DFT results

cubic MnRhCoAl (F-43m) was studied in r²SCAN, where its density of states within about 0.4 eV of the Fermi level equals 0.656 states/eV per atom, its spin polarisation near the Fermi level equals 13.29 %, its shear modulus (Hill average) equals 103.2 GPa, its Young's modulus (Hill average) equals 258.0 GPa, its elastic constant C11 equals 265.9 GPa and its elastic constant C12 equals 124.6 GPa. AgInS2 (R-3m) was studied in PET-OMat-S (machine-learned potential), where its energy of formation equals -0.4 eV/atom. NbAu4Ag (P4/mmm) was studied in WC, where its density of states within about 0.4 eV of the Fermi level equals 0.480 states/eV per atom. Within LDA, NiIn2 (I4/mcm) is found to have a density of states within about 0.4 eV of the Fermi level of 0.476 states/eV per atom. When TiAu (Pm-3m) is measured, the volume is 17.23 Å³/atom (diffraction). Within r²SCAN, B19 TiAu martensite (remark: doubtful) is found to have a volume of 17 Å³/atom. Within LDA, tetragonal FeCo2Ir2ZnGa2 (P4/mmm) (2 + 2 superlattice) is found to have a longitudinal speed of sound in a polycrystal of 5.400 km/s, a transverse speed of sound in a polycrystal of 2.796 km/s and an elastic Debye temperature of 406.5 K. monoclinic Si2Ge2N4SO (Cm) (1 + 1 superlattice) was studied in HSE, where its volume equals 14 Å³/atom. tetragonal Fe2CoPdNi4 (P4/mmm) (1 + 1 superlattice) was studied in AM05, where its net moment equals 1.3 μB/atom. As measured, PdAl (Pm-3m) has a = 3.05 Å (CsCl type) and a density of 7.812 g/cm³ (cubic, phase stable above 1128 K, X-ray). Within r²SCAN, B2 PdAl (Pm-3m) is found to have a lattice constant a of 3.052 Å, a density of 7.792 g/cm³, a mean distance to the nearest neighbour of 2.643 Å and a mean distance from Al to its 8 nearest neighbours of 2.643 Å. Within r²SCAN, tetragonal PtZn3 (I4/mmm) is found to have a density of states within about 0.4 eV of the Fermi level of 0.223 states/eV per atom. AlVO4 (Fd-3m) was studied in GGA-PBEsol, where its volume equals 11 Å³/atom. Within HISS, Co2Cu3Pd3 (Pmmm) (1 + 1 superlattice) is found to have a calculated band gap of 0.0 eV. Within r²SCAN, monoclinic Hf2Ta2InGa (P2/c) (2 + 2 superlattice) is found to have a mean distance from Ta to its 10 nearest neighbours of 2.959 Å and a mean distance from Hf to its 10 nearest neighbours of 3.010 Å. Within r²SCAN, tetragonal MoPd2 (I4/mmm) is found to have a density of states within about 0.4 eV of the Fermi level of 0.715 states/eV per atom, a shear modulus (Hill average) of 95.38 GPa, a Young's modulus (Hill average) of 249.6 GPa, an elastic constant C11 of 397.8 GPa, an elastic constant C12 of 98.09 GPa and an elastic constant C13 of 160.7 GPa. In experiments on BaO2 (I4/mmm), a = 5.351 Å (tetragonal) and the density is 5.43 g/cm³ (tetragonal). tetragonal BaO2 was studied in HSE, where its lattice constant a equals 3.805 Å, its lattice constant c equals 6.857 Å, its density equals 5.665 g/cm³, its mean distance to the nearest neighbour equals 1.877 Å and its mean distance from Ba to its 10 nearest neighbours equals 2.770 Å. Within rMS-RPBEl, Pb2Mg2Sn2Te3Se3 (Pc) (2 + 2 superlattice) (remark: doubtful: it includes the strain energy of another functional's geometry) is found to have an energy of formation of -0.5 eV/atom. rhombohedral Cu2SiGeAs2S2 (R3m) (1 + 1 superlattice) was studied in GGA-PBEsol, where its density of states within about 0.4 eV of the Fermi level equals 0.093 states/eV per atom. Within revPBE0, AgCuCdSnS4 (I-4) is found to have an onset of strong absorption (10 per μm) of 2.445 eV, a reflectance at 589 nm of 22.43 %, a refractive index at 589 nm of 2.767, an extinction coefficient at 589 nm of 0.280, a refractive index at 193 nm of 2.555 and an extinction coefficient at 193 nm of 1.240. Within LDA, Ti2Cd (I4/mmm) is found to have a calculated band gap of 0.0 eV. Measurements on NbCo2Ga (Fm-3m) find a = 5.95 Å. NbCo2Ga (Fm-3m) was studied in GGA-PBEsol, where its lattice constant a equals 5.878 Å, its density equals 9.172 g/cm³, its mean distance to the nearest neighbour equals 2.545 Å and its mean distance from Ga to its 8 nearest neighbours equals 2.545 Å. rhombohedral TaNbS4 (R3m) (1 + 1 superlattice) was studied in HSE06+D3(BJ), where its density of states within about 0.4 eV of the Fermi level equals 0.434 states/eV per atom, its shear modulus (Hill average) equals 48.92 GPa, its Young's modulus (Hill average) equals 117.3 GPa, its elastic constant C11 equals 217.6 GPa, its elastic constant C12 equals 54.62 GPa and its elastic constant C13 equals 10.27 GPa. Within r²SCAN, monoclinic VFe2NiPt (P2/m) (1 + 1 superlattice) (remark: doubtful: it includes the strain energy of another functional's geometry) is found to have an energy of formation of -0.2 eV/atom. Within PET-OMat-S (machine-learned potential), trigonal CsRbZn2P2 (P-3m1) is found to have an elastic constant C44 of 11.33 GPa, a Poisson's ratio (Hill average) of 0.239, a longitudinal speed of sound in a polycrystal of 3.898 km/s, a transverse speed of sound in a polycrystal of 2.283 km/s and an elastic Debye temperature of 247.9 K. Within r²SCAN, orthorhombic Cs2Tl2NiPdSe4 (Pmm2) (1 + 1 superlattice) is found to have a mean electron mass of 0.63 m_e. Mg2Hg4S4TeSe (Cm) was studied in HSE, where its volume equals 27 Å³/atom. Within r²SCAN, orthorhombic TiNb2 (Cmcm) is found to have a lattice constant a of 3.342 Å, a lattice constant b of 13.10 Å, a lattice constant c of 4.841 Å, a density of 7.327 g/cm³, a mean distance to the nearest neighbour of 2.712 Å and a mean distance from Ti to its 14 nearest neighbours of 3.036 Å. Within WC, rhombohedral ScNbN2 (R3m) (remark: doubtful: it includes the strain energy of another functional's geometry) is found to have an energy of formation of -2.0 eV/atom. Within LDA, rhombohedral BaLa2Co (R3m) (remark: doubtful: it includes the strain energy of another functional's geometry) is found to have an energy of formation of 0.0 eV/atom. Within PET-OMat-S (machine-learned potential), rhombohedral BaSrNi6 (R-3m) (2 + 2 superlattice) is found to have a volume of 19 Å³/atom. Within MACE-MPA-0 (machine-learned potential), Co4Pd (Immm) is found to have a bulk modulus of 182 GPa. Within MACE-MPA-0 (machine-learned potential), Rh8CuNi (P4/mmm) (1 + 1 superlattice) is found to have a volume of 14 Å³/atom. Within HSE, trigonal Hf3Zr3FeSe2 (P31m) (2 + 2 superlattice) is found to have a density of states within about 0.4 eV of the Fermi level of 0.417 states/eV per atom.